high tridymite (silicon dioxide) was studied in MACE-MPA-0+D3(BJ) (machine-learned potential), where its volume equals 17.2 Å³/atom. In experiments on it, the volume is 15.23 Å³/atom (diffraction).

Cr2P2O7 (chromium(II) pyrophosphate) [P21/c, no. 14] was studied in DFT (r2SCAN), where its volume equals 11.5 Å³/atom. Experimentally, Cr2P2O7 (C2/c) has a volume of 11.83 Å³/atom (140 K, diffraction).

Within MACE-MPA-0 (machine-learned potential), AgCu3Al3 [I4mm, no. 107] is found to have a volume of 14.2 Å³/atom.

Within HSE06+D3, 1T-hafnium(IV) selenide [P-3m1, no. 164] (+3% uniaxial strain along [0001]) is found to have a volume of 26.2 Å³/atom.

Within DFT (PBEsol), TaTiSi3C5 [Cm, no. 8] is found to have a volume of 11.6 Å³/atom.

TiPdPb [F-43m, no. 216] was studied in DFT (LDA), where its volume equals 19.5 Å³/atom.

Cu3AlTe4 [I-42m, no. 121] (+1% uniaxial strain along [001]) was studied in DFT (r2SCAN), where its volume equals 26.2 Å³/atom.

CuRhSnSe4 [Imma] was studied in MACE-MPA-0 (machine-learned potential), where its volume equals 22.1 Å³/atom.

Within DFT (PBEsol), Fe8Pt6CoPd [P-1, no. 2] (at 10 GPa) is found to have a volume of 12.6 Å³/atom.

LiSc4Ir2 [R-3m, no. 166] was studied in hybrid DFT (HSE06), where its volume equals 19.1 Å³/atom.

N (elemental nitrogen) [Immm, no. 71] (at 3 GPa) was studied in DFT (LDA), where its volume equals 13.2 Å³/atom.

Nb2TiN3 [Immm, no. 71] (+3% biaxial strain in the (100) plane) was studied in PET-OMat-S (machine-learned potential), where its volume equals 10.9 Å³/atom.

ZnBrI [P63mc, no. 186] (at 4 GPa) was studied in r²SCAN+D3(BJ), where its volume equals 25.4 Å³/atom.

ZrIr7 [Fm-3m, no. 225] was studied in DFT (PBEsol), where its volume equals 14.6 Å³/atom.

Within DFT (r2SCAN), TiCo3 [Fm-3m] is found to have a volume of 12.1 Å³/atom. In experiments on TiCo3 (Pm-3m), the volume is 11.38 Å³/atom (diffraction).

La2BiO2 [I4/mmm] was studied in DFT (PBEsol), where its volume equals 22.8 Å³/atom.

Within DFT (r2SCAN), Nb8Cu [I4/mmm] is found to have a volume of 17.4 Å³/atom.

URh2Ge2 [Fmmm, no. 69] was studied in MACE-MPA-0 (machine-learned potential), where its volume equals 17.7 Å³/atom.

Within rev-vdW-DF2, LaIrGa2 [Cmcm, no. 63] is found to have a volume of 21.1 Å³/atom.

Within PET-OMAD-S (machine-learned potential), YPd5Se [P4/mmm, no. 123] (-1.5% uniaxial strain along [001]) is found to have a volume of 16.7 Å³/atom.

hexagonal WC [P-6m2] (+0.75% biaxial strain in the (11-20) plane) was studied in PET-MAD-S 1.6 (machine-learned potential), where its volume equals 10.6 Å³/atom. In experiments on unstrained WC (P-6m2), the volume is 10.32 Å³/atom (diffraction).

C2H2BClF3N [P-1, no. 2] (at 0.5 GPa) was studied in r²SCAN+D3(BJ), where its volume equals 11.7 Å³/atom. As measured, C2H2BClF3N (P-1) at ambient pressure has a volume of 12.98 Å³/atom (173 K, diffraction).

Within Stillinger-Weber (force field), CdHg3S4 [R3m, no. 160] is found to have a volume of 25.1 Å³/atom.

TaW3 [Immm, no. 71] was studied in EAM (force field), where its volume equals 16.3 Å³/atom.

Within MEAM (force field), Mn7Ni [Pmmm] (+4.5% biaxial strain in the (001) plane) is found to have a volume of 12.5 Å³/atom.

MgCuAgI4 [Aem2, no. 39] was studied in PET-OMat-S (machine-learned potential), where its volume equals 36.3 Å³/atom.

Within MACE-MPA-0 (machine-learned potential), TiCr2AlC2 [P63/mmc] (-2% uniaxial strain along [0001]) is found to have a volume of 10.6 Å³/atom.

Within DFT (PBEsol), Ta2Co2AlSb [I-42d, no. 122] is found to have a volume of 16.2 Å³/atom.

Within DFT (PBEsol), Al7NP6 [R3m, no. 160] is found to have a volume of 19.0 Å³/atom.

Within DFT (PBEsol), Ge5SnS5Se [Pm, no. 6] is found to have a volume of 20.5 Å³/atom.

AgBiS [P1, no. 1] (at 2 GPa) was studied in BEEF-vdW, where its volume equals 26.2 Å³/atom.

Zr2S [P63/mmc, no. 194] was studied in OFR2, where its volume equals 20.0 Å³/atom.